Calculated properties

compound  space group  case  theory  remark  result  measured
Pb3Ti2SnO9  Cm, #8  -  PBE  -  shortest O–neighbor distance in the first coordination shell 1.735 Å; longest O bond length in the first coordination shell 2.072 Å  -
Ge2As2Te5  P-3m1, #164  +1% uniaxial strain along [11-20]  GLLB-SC  -  effective mass of electrons 0.07 m0  -
NbO2 (niobium(IV) oxide)  C2/m, #12  +2.25% biaxial strain in the (001) plane  PET-OMAD-S (machine-learned potential)  -  mean atomic volume 13.7 Å³/atom  unstrained NbO2 (I41/a): volume 11.71 Å³/atom (diffraction)
magnesite (MgCO3)  R-3c  +1% biaxial strain in the (0001) plane  optB88-vdW  -  elastic strain energy 1.700 meV atom⁻¹; mean in-plane stress (negative in compression) 2.799 GPa  -
InGaO3  Cm, #8  -0.75% uniaxial strain along [010]  PBEsol  -  longest O bond length in the first coordination shell 2.182 Å; mean ε_trans 0.211 %  -
LiPt2  Fd-3m, #227  -  PBE  -  density ρ 12.85 g/cc; average nearest-neighbor distance ⟨d_NN⟩ 2.779 Å; a 7.432 Å; average distance from the Li site to its 16 nearest neighbors 3.115 Å  a = 7.6 Å (diffraction)
NbPtS4  P2/m, #10  -  PBE+D3(BJ)  -  mean atomic volume 18.8 Å³/atom  -
β-trisilicon tetranitride  P63/m, #176  at 7.5 GPa  PBEsol  -  softest optical mode frequency at q = 0 (negative if unstable) 167.9 cm⁻¹; average high-frequency dielectric constant 4.273  Si3N4 (P63/m) at ambient pressure: electronic permittivity 4
VSiC2  P3m1  on the lattice of NbSiC2  PBEsol  -  average Fermi velocity 2.068 10⁵ m/s; maximum local spin moment 0.646 μB  -
ordered Sn0.1Si0.9  I-4, #82  on the lattice of GeSi9  GFN1-xTB (tight binding)  -  softest optical mode frequency at q = 0 (negative if unstable) 95.81 cm⁻¹  -
LaCu2Ge2  I4/mmm, #139  -  PBE  -  density of states within about 0.2 eV of the Fermi energy 0.268 states/eV per atom  -
MnS2  Pa-3  spins ferromagnetic  HSE06  -  total magnetic moment per atom 0.33 μB per atom  -
ScGa2BP4  Pm, #6  -  GLLB-SC  -  harmonic average of the effective mass of holes over crystal directions 0.714 m0  -
ordered CdSe0.5Te0.5  P3m1, #156  -1.6% biaxial strain in the (0001) plane  PBE+D3  -  softest optical mode frequency at q = 0 (negative if unstable) 16.87 cm⁻¹  -
LiMoSO  R3m, #160  -  PBEsol  -  calculated band-gap energy 0.00 eV  -
rock-salt GaP  Fm-3m  -  MACE-MPA-0 (machine-learned potential)  -  E_f -0.08 eV atom⁻¹  GaP (sphalerite, F-43m): formation enthalpy -24.4 kcal/mol (298 K, dissociation pressure)
VNbC2  P-6m2, #187  on the lattice of TaNbC2  PBEsol  without LO-TO splitting  highest-frequency Γ mode without LO–TO splitting 657 cm⁻¹  -
super-tetragonal bismuth iron oxide  -  at 3 GPa  HSE06  -  maximum local spin moment 4.077 μB  BiFeO3 (R3c) at ambient pressure: ordered moment 3.75 μB (for Fe)
TiSiC2  R3m  +0.8% uniaxial strain along [11-20]  MACE-MPA-0 (machine-learned potential)  -  mean atomic volume 11.8 Å³/atom  -
Pb2SnHf3O9  P-3m1, #164  -  SevenNet-0 (machine-learned potential)  -  E_f -2.54 eV atom⁻¹  -
ordered InP0.25As0.75  R3m, #160  +4.5% biaxial strain in the (0001) plane  GFN1-xTB (tight binding)  -  mean atomic volume 29.0 Å³/atom  -
LuSi2NbO8  I-4m2, #119  -  PBE  -  mean atomic volume 11.2 Å³/atom  -
TiSi (titanium monosilicide)  Cmmm, #65  -3% uniaxial strain along [001], other dimensions held  LDA  -  calculated band-gap energy 0.00 eV  unstrained TiSi (Pnma): band gap 0 eV (metallic, no gap)
zinc-blende titanium(IV) carbide  -  -  RPBE  -  calculated band-gap energy 0.52 eV  -
YScTaNbO8  P2, #3  -  r2SCAN  -  calculated smallest direct gap 4.382 eV  -
PbSnCSe  R3m, #160  at 2 GPa  PBE  -  mean atomic volume 26.4 Å³/atom  -
LaGaO3 (lanthanum gallium oxide)  I4/mcm, #140  -  MACE-MPA-0 (machine-learned potential)  -  mean atomic volume 12.1 Å³/atom  LaGaO3 (Pnma): volume 11.78 Å³/atom (diffraction)
NaLiBi2O6  R3  -  PBE  -  elastic stiffness constant C33 150.4 GPa; elastic stiffness constant C44 68.47 GPa; VRH Poisson's ratio 0.232; speed of sound (longitudinal, polycrystalline) 4.830 km/s; polycrystalline transverse sound velocity 2.854 km/s; elastic-constant Debye temperature T_D 399.2 K  -
TiNbCN  P4/mmm, #123  -  SevenNet-l3i5 (machine-learned potential)  -  E_f -1.08 eV atom⁻¹  -
MgMnS2  C2/m, #12  +1.5% shear strain between [001] and [010]  PBE  -  total magnetic moment per atom 0.00 μB per atom  -
Sc2Cd3SnO8  Cm, #8  +3% uniaxial strain along [001]  revTPSS  -  effective mass of electrons 0.30 m0  -
MgS (magnesium monosulfide)  R3m, #160  -  PBE  -  mean atomic volume 23.0 Å³/atom  MgS (Fm-3m): volume 17.61 Å³/atom (diffraction)